DFT results

1. Bi2Sc3Sb [Immm]: r²SCAN+rVV10 shear modulus 38.7 GPa, Young's modulus 97.6 GPa, Poisson ratio 0.26, density 7.12 g/cm³, hydrostatic bulk modulus 68.0 GPa, universal anisotropy index 1.0
2. MgB7 (magnesium heptaboride) [Imma]: HSE06 calculated band gap 2.16 eV; vs expt.: band gap = 1.9 eV (single crystal, UV-vis spectroscopy)
3. AlAg4Ba [P-6m2]: r²SCAN field gradient Vzz (Ba) 11.9 ×10²¹ V/m², field gradient's asymmetry (Ba) 0.00, quadrupole coupling size (Ba) 67.7 MHz, highest NQR line (Ba) 33.8 MHz, field gradient Vzz (Al) -0.83 ×10²¹ V/m², field gradient's asymmetry (Al) 0.00
4. Y2Ir3Ge5 [Cmc21]: r²SCAN mean Bader basin volume (Y) 14.2 Å³, mean Bader basin volume (Ir) 22.2 Å³, mean Bader basin volume (Ge) 16.3 Å³
5. C5H7ClNO4PZn [P2_1/c]: r²SCAN+rVV10 shifted to the HSE06 gap onset of direct absorption at 1 per μm 4.81 eV, calculated onset above band gap 0.01 eV, onset of direct absorption at 10 per μm 5.01 eV, direct absorption at 589 nm 0.00 per μm, efficiency of an ideal solar cell 0.5 μm thick by direct absorption 0.0 %
6. InAgLa2 [P4/mmm]: r²SCAN bulk modulus 52 GPa
7. Mn2LaSr2O7 [I4/mmm]: r²SCAN+U states at the Fermi level per eV per atom of its element (Sr 4d) 0.004, states at the Fermi level per eV per atom of its element (La 5d) 0.003, states at the Fermi level per eV per atom of its element (La 4f) 0.001, states at the Fermi level per eV per atom of its element (Mn 3d) 0.21, states at the Fermi level per eV per atom of its element (O 2p) 0.043
8. Ti4VIn3 [P4/mmm]: r²SCAN elastic constant (C11) 165 GPa, elastic constant (C12) 81.2 GPa, elastic constant (C13) 92.2 GPa, elastic constant (C33) 130 GPa, elastic constant (C44) 86.8 GPa, elastic constant (C66) 61.9 GPa
9. Tl4MnSc3Se8 [R-3m]: r²SCAN+rVV10 magnetisation 0.13 T, spin polarisation at Fermi level 72 %
10. AuPd2Sr4 [Cm]: r²SCAN volume 31.9 Å³ per atom
11. Sn3PdBa2 [Fmmm]: r²SCAN elastic constant (C11) 95.0 GPa, elastic constant (C12) 21.8 GPa, elastic constant (C13) 41.8 GPa, elastic constant (C22) 53.0 GPa, elastic constant (C23) 19.9 GPa, elastic constant (C33) 95.4 GPa
12. AlAgLa2 [P4/mmm]: r²SCAN (remark: metallic, and in good metals electrons carry most of the heat) bulk over shear modulus 2.10, longitudinal sound speed 3.68 km/s, transverse sound speed 1.99 km/s, mean sound speed 2.22 km/s, Debye temperature 218 K, minimum lattice thermal conductivity 0.47 W/(m K)
13. Zr3Ir2PdZn2Al [Amm2]: r²SCAN nearest neighbours (Pd–Al) 2.51 Å, nearest neighbours (Pd–Zn) 2.59 Å, nearest neighbours (Ir–Al) 2.66 Å, nearest neighbours (Zr–Ir) 2.76 Å
14. Ir5Mn2SiB2 [P4/mbm]: r²SCAN electrons per atom (filled shells, Mn 3d) 5.5, band centre from the Fermi level (filled shells, Mn 3d) -3.23 eV, electrons per atom (filled shells, Ir 5d) 8.0, band centre from the Fermi level (filled shells, Ir 5d) -4.01 eV, electrons per atom (filled shells, Si 3p) 2.8, band centre from the Fermi level (filled shells, Si 3p) -5.80 eV
15. YPSe4 [P2_1/c]: r²SCAN+rVV10 energy above hull 0.0 meV/atom, cohesive energy 4.11 eV/atom, density 4.45 g/cm³
16. Al3GaEu [I4mm]: r²SCAN interband ε2 (0.5 eV) 58, interband ε2 (0.75 eV) 35, interband ε2 (1 eV) 32, interband ε2 (1.25 eV) 27, interband ε2 (1.5 eV) 25, interband ε2 (2 eV) 25